Within PBEsol, TiCrC2 (R-3m) is found to have a formation enthalpy of -0.44 eV per atom.

Measurements on HfN (Fm-3m) find a formation enthalpy of -373.6 kJ/mol (298 K, Kubaschewski thermochemical tables). Within r2SCAN, rock-salt hafnium nitride is found to have a formation enthalpy of -1.88 eV per atom.